Nb2SbO7F in Cmmm (+3% biaxial strain in the (001) plane) was studied in TASK, where its calculated direct band gap equals 2.758 eV. Within HSE, NaCuZrSe₃ in Cmcm, no. 63 (on the lattice of NaCuZrS3) is found to have a calculated direct band gap of 0.761 eV. In experiments on NaCuZrSe3 (Pnma), the optical gap is 1.0 eV (at an unstated temperature, by diffuse reflectance, on a powder). Y₃SbO₆ in R3̄, no. 148 was studied in M06-SX, where its calculated direct band gap equals 3.383 eV. Within WC, BeCd₆Te₇ in R3, no. 146 (on the lattice of BeHg6Te7) is found to have a calculated direct band gap of 0.904 eV. Within r2SCAN+D3(BJ), P4S9 in P21/c is found to have a calculated direct band gap of 2.858 eV. Within HSE, zinc metasilicate (ZnSiO₃) in Ibam, no. 72 (-2% uniaxial strain along [001]) is found to have a calculated direct band gap of 5.622 eV. Within HSE, CsRbCu₂H₄ in F4̄3m, no. 216 is found to have a calculated direct band gap of 3.563 eV and a hole effective mass (harmonic mean over directions) of 0.892 m_0. Within GW (G0W0@PBEsol), ordered In₀.₆₂₅Ga₀.₃₇₅S in Pm, no. 6 is found to have a calculated direct band gap of 2.182 eV.